Q: What does GGA-PBEsol give for the (11-20) surface of In4GaSb5 [R3m] (6.8 Å film)?
A: The EA is 4.51 eV.

Q: What does r²SCAN give for the neutral point defect Vac_V (6-fold site) in V3Ta3B4 [P2/m] (30-atom supercell, referenced to the pure elements)?
A: The formation energy E_f is 5.16 eV.

Task: estimate the LDA result for Sc4O3Se2S [C2].
Answer: calculated direct band gap 1.097 eV

Task: estimate the GGA-PBE result for the (110) surface of ScNbGa2 [P4/mmm] (8.2 Å film).
Answer: calculated band-gap energy 0.00 eV

Task: estimate the LDA result for the neutral point defect V_Na in CrNaSe2 [R-3m] (supercell size: 28 atoms).
Answer: net spin magnetization integrated over the cell 20 μB and maximum spin magnetic moment on a single atom 3.273 μB

Q: What does r²SCAN give for the point defect La_Pa in Pa [Fm-3m] (1/27 substitution) (remark: doubtful)?
A: The substitution energy E_sub is 0.65 eV.

Task: estimate the GGA-PBEsol result for a (001)-oriented surface of Fe [Fm-3m] (20.5-Å-thick slab) (remark: doubtful).
Answer: work function φ 5.06 eV
In the lab, Fe (Im-3m) shows a work function of 4.67 eV ((001) face).

Q: What does optB86b-vdW give for a 2D sheet of MoSeS [C2/m] (number of layers: 2)?
A: The direction-averaged hole mass m_h (harmonic mean) is 1.215 m0.

Q: What does PBE+SOC give for the point defect Ge_B in AlBAs2 [R3m] (1/7 substitution)?
A: The calculated energy gap between occupied and unoccupied states is 0.000 eV.

Q: What does LDA give for In3PAsSb [Pm]?
A: The calculated energy gap between occupied and unoccupied states is 0.000 eV.

Task: estimate the GGA-PBEsol result for GaSb [P4/mmm].
Answer: calculated band-gap energy 0.00 eV
When GaSb (sphalerite, F-43m) is measured, the band gap is 0.68 eV (298 K).

Task: estimate the LDA result for the point defect Mo_Ta in trirutile Ta2MgO6 (1/8 substitution) (remark: doubtful: it includes the strain energy of another functional's geometry).
Answer: substitution energy E_sub 3.96 eV

Task: estimate the HSE03 result for rhombohedral graphite (C) [R-3m] (with -0.75% equibiaxial strain applied parallel to (0001)).
Answer: calculated energy gap between occupied and unoccupied states 0.046 eV

Task: estimate the PBE+D3(BJ) result for a (001)-oriented surface of rocksalt CsCl (13.8-Å-thick slab).
Answer: EA 0.96 eV

Q: What does GGA-PBE give for Ti2TaAl5 [P4/mmm]?
A: The electronic DOS in a window of about ±0.4 eV centered on the Fermi energy is 0.505 states/eV per atom.

Q: What does GGA-PBEsol give for the (010) surface of YSc5N6 [Cmmm] (6.8 Å film)?
A: The VBM depth below vacuum is 3.79 eV.

Q: What does GGA-PBEsol give for Ag2ClBr [R-3m]?
A: The lattice constant a is 3.944 angstrom, the c is 19.14 angstrom, the volumetric mass density is 6.397 g cm⁻³, the average nearest-neighbor distance is 2.762 angstrom and the separation of the closest pair of atoms is 2.742 angstrom.

Task: estimate the GGA-PBE result for B substituting for N (site 3 of 4) in WMoN2 [P3m1] (6.25% B).
Answer: electronic DOS in a window of about ±0.4 eV centered on the Fermi energy 0.365 states/eV per atom

Q: What does GGA-PBEsol give for Si substituting for P in a sheet of P (1 in 32)?
A: The EA is 4.98 eV.

Task: estimate the PET-OMat-S (machine-learned potential) result for ordered W0.5Mo0.5Si2 [Cmme].
Answer: G_Hill 159.2 GPa, Young's modulus (Voigt–Reuss–Hill average) 380.8 GPa, Poisson's ratio (Hill) 0.196, polycrystalline longitudinal elastic wave velocity v_l 7.271 km/s, polycrystalline transverse sound velocity 4.471 km/s and Debye temperature Θ_D from the average sound velocity 615.0 K

Task: estimate the GGA-PBE result for the neutral point defect V_Sb in BiNb6Sb [Pm-3] (32-atom supercell, referenced to the pure elements) (remark: doubtful: it includes the strain energy of another functional's geometry).
Answer: formation energy E_f 5.01 eV

Q: What does HSE06@PBE give for a 2D sheet of 3R-WS2 (number of layers: 3)?
A: The calculated band-gap energy is 1.64 eV.
As measured, WS2 (R3m) has a band gap of 2.38 eV (nanostructure, 1 layer, 295 K, scanning tunnelling spectroscopy).

Q: What does GGA-PBEsol give for NbLuO4 [P21] (remark: doubtful: it includes the strain energy of another functional's geometry)?
A: The formation energy per atom is -3.25 eV atom⁻¹.

Q: What does GGA-PBEsol give for ordered Hg0.5Zn0.5S [P3m1]?
A: The lowest optical phonon frequency at Γ (imaginary shown as negative) is 36.91 cm⁻¹.